an optimally tuned hybrid (PBE-based, with a spin-orbit correction) predicts that ferroelectric LiTaO3 (R3c) has an offset of the lowest direct gap above the band gap, calculated with the optimally tuned hybrid of 0.02 eV.
HSE06 predicts that VOF3 (P21/c) has a calculated E_g^dir of 5.43 eV.
r2SCAN predicts that AlVO4 (P6422) (treated as non-magnetic) has a mean atomic volume of 17 Å^3/atom.
r²SCAN+U gives Tl2NiMnO6 (P21/c) a modulus of rigidity (G) of 77 GPa and an elastic modulus of 203 GPa.
r²SCAN with spin-orbit coupling in second variation predicts that Mn3Sb2 (Ibam) has a μ_orb of the most magnetic atom (r2SCAN) of 0.020 μ_B.
r²SCAN+rVV10 gives Li2BrCl (I-42d) a mean atomic volume of 22 Å^3/atom.
PBE gives Hg2Ti5O12 (P-4) a calculated electronic band gap of 3.4 eV.
PBEsol predicts that Mn4GeS8 (F-43m) has a mean atomic volume of 15 Å^3/atom.
r²SCAN+rVV10 predicts that (NH4)2BeF4 (Pnma) has a ΔH_f of -1.5 eV per atom.
HSE06 predicts that BiHf2O3F5 (Cm) has a mean atomic volume of 12 Å^3/atom.
r²SCAN+U+rVV10 gives LiMnTiBr6 (P312) a ΔH_f of -1.4 eV per atom.
r2SCAN predicts that NaMnTe2 (I212121) has a mean atomic volume of 32 Å^3/atom.
HSE06 predicts that β-PtI2 has a calculated E_g^dir of 2.09 eV.
r2SCAN gives anti-PbO-type CoSe a mass density of 5.92 g/cm³, a decomposition energy ΔE_d (compound minus competing phases) of 94 meV per atom and an E_coh of 3.84 eV per atom. In experiments on CoSe (P63/mmc), the cohesive energy is 721 kJ/mol (heats of formation). In experiments on CoSe (freboldite, P63/mmc), the density is 7.7 g/cm³ (calculated from X-ray cell).
PET-MAD, harmonic (on a structure that the potential relaxed and DFT didn't) gives K4Pt3Sb2 (P-3m1) a wavenumber of the lowest-lying q = 0 optical phonon computed with an ML potential (negative for an unstable mode) of 56 cm-1, a maximum phonon frequency at Γ from a machine-learned interatomic potential (no NAC) of 185 cm-1, a lowest phonon frequency at cell-doubling wavevectors from a machine-learning potential (negative if imaginary) of 17 cm-1, an imaginary soft-mode frequency from an ML potential (most negative value, 0 if none) of 0 cm-1, a MLIP maximum phonon frequency of 189 cm-1 and a mean phonon frequency ⟨ω⟩ (MLIP) of 108 cm-1.
r2SCAN predicts that InAsO3 (R3m) has a net magnetization of 0.0 μB/atom.
r²SCAN+rVV10 gives TaNiAl (Cmcm) a mean atomic volume of 14 Å^3/atom.
PBE gives Fe5Rh3 (Im-3m) a maximum local magnetic moment of 3.10 μ_B, a spontaneous magnetization of 1.99 T, an abs(P(E_F)) of 62 % and an energy advantage of parallel spin alignment over the best alternative arrangement of 65 meV per magnetic atom.
r²SCAN linear response predicts that CsFeO2 (I-42d) has an energy width of the spin-wave dispersion from a linear-response (LR) calculation of 198 meV, a paramagnetic Curie temperature θ_p from linear-response theory of -1626 K and a magnon velocity v_m calculated by the linear-response method of 63.2 km s⁻¹.
r2SCAN predicts that Pt5Si2 (R-3m) has a mass density of 15.47 g/cm³, an E_coh of 6.04 eV per atom and a Fermi-level density of states of 0.33 per eV per atom.
HSE06 gives LuAl3SbSe5 (P-31m) a calculated electronic band gap of 1.6 eV.
r²SCAN+U gives Mn2VO6 (P-1) a ΔH_f of -2.0 eV per atom.
PBE gives Pb2BeF6 (C2) a ΔH_f of -2.6 eV per atom.
r²SCAN+U predicts that Rb2FePdF6 (I4/mmm) has a ΔH_f of -2.5 eV per atom.
r²SCAN+rVV10 gives KRuI3 (P63/mmc) a mass density of 5.02 g/cm³ and an E_coh of 3.00 eV per atom.
r²SCAN+rVV10 predicts that ReCl4 (Fdd2) has a maximum local magnetic moment of 1.50 μ_B, a spontaneous magnetization of 0.00 T and an energy advantage of parallel spin alignment over the best alternative arrangement of -67 meV per magnetic atom.
r2SCAN gives HfV2Ga4 (I4/mmm) a calculated electronic band gap of 0.0 eV. Experiment gives HfV2Ga4 (I4/mmm) a band gap of 0 eV (a metal, no gap).
r²SCANh gives CrF2 (P21/c) a calculated E_g^dir of 3.20 eV and a mass density of 3.84 g/cm³. Experimentally, CrF2 (P21/c) has a density of 3.79 g/cm³ (monoclinic).
r2SCAN gives AgBi2VO6 (P21) a ΔH_f of -1.6 eV per atom.
r²SCAN+U fit to orders, mean field gives t-LiFeO2 (Pna21) (transition: Néel) a mean-field Néel temperature T_N from energy mapping of 1031 K.
PBE+U gives gamma-NaFeO2 a mass density of 3.19 g/cm³. In experiments on NaFeO2 (phase not stated), the density is 4.05 g/cm³.
r2SCAN predicts that Li6TaNbO8 (P2) has a theoretical Li capacity of the first oxidation plateau of 121 mAh/g and a Li capacity of the first reduction step of 48 mAh/g.